First-principles data

With DFT-PBEsol, we obtain for Ti5Ni3Pd3Al (Imm2) (at 9 GPa) a DOS within ~0.4 eV of EF of 1.016 states/eV per atom. With DFT-PBEsol, we obtain for NaCaHfNbO6 (F-43m, #216) a ΔEf of -3.0 eV atom⁻¹. Calculations on MgCN2 (R-3m, #166) with DFT (LDA) yield a volume per atom of 10 Å³ per atom. Experimentally, unstrained Y2Si2O7 (P21/m) has a volume of 12.79 Å³/atom (diffraction). With DFT-PBEsol, we obtain for Y2Si2O7 (P21/m, #11) (under biaxial strain of +0.5% in the (010) plane) a volume per atom of 13 Å³ per atom. With CHGNet 0.3.0 (machine-learned potential), we obtain for NiGaSi2O6 (R3, #146) a lowest zone-center optical phonon frequency (negative if imaginary) of 153.8 1/cm. With DFT-r2SCAN, we obtain for In3Al2Sb2As3 (Imm2, #44) (under biaxial strain of +1% in the (010) plane) a lattice parameter a of 4.362 angstrom, a unit-cell edge length b of 4.310 angstrom, a c-axis lattice parameter of 30.86 angstrom, a mass per unit volume of 4.962 g/cc, a ⟨dNN⟩ of 2.636 angstrom and a shortest As–neighbor distance in the first coordination shell of 2.531 angstrom. Calculations on RuNi3Cu4 intermetallic (Cmm2, #35) (strained +2.25% in shear between [010] and [100]) with DFT-HSE06 yield a calculated electronic band gap of 0.0 eV. When unstrained ScP (Fm-3m) is measured, the band gap is 1.1 eV. With DFT-HSE06, we obtain for ScP (scandium phosphide) (Fm-3m, #225) (with the lattice vectors of GaP) a calculated electronic band gap of 0.0 eV.